First-principles data

Q: What does MS2 give for WC-type hafnium monosulfide (P-6m2) (-2.4% (11-20) biaxial strain)?
A: The electronic density of states near the Fermi level (within about 0.2 eV) is 0.057 states/eV per atom, the strain-induced change in total energy is 19.91 meV atom⁻¹ and the average of the two in-plane principal stresses (tension taken as positive) is -7.705 GPa.

Q: What does HSE06 give for Ca2ZrMnO6 (Fm-3m) (on the lattice of Sr2ZrMnO6)?
A: The magnetic moment is 0.30 μ_B/atom.

In experiments on Ge (Fd-3m), the volume is 22.64 Å³/atom (298 K, diffraction).
Task: estimate the HSEsol result for Ge (germanium) (R-3m) (remark: doubtful).
Answer: atomic volume 18.5 Å3/atom

Task: estimate the HISS+SOC result for AgHg2GaS4 (I-42m) (-1% (001) biaxial strain).
Answer: atomic volume 23.1 Å3/atom